According to r2SCAN+D4, α-cuprous tetrachloroaluminate has a calculated band gap E_g of 3.13 eV. In the lab, it shows an optical gap of 4.3 eV (powder, diffuse reflectance edge).
According to HSE06, zirconium oxycarbonate (Amm2, orthorhombic) has a calculated band gap E_g of 4.87 eV.
According to HSE06, Li2CaCu2P2 (R-3m, rhombohedral) has a calculated band gap E_g of 0.10 eV.
According to r2SCAN, M′-type neodymium orthotantalate (remark: 4f levels left out) has a calculated band gap E_g of 4.49 eV.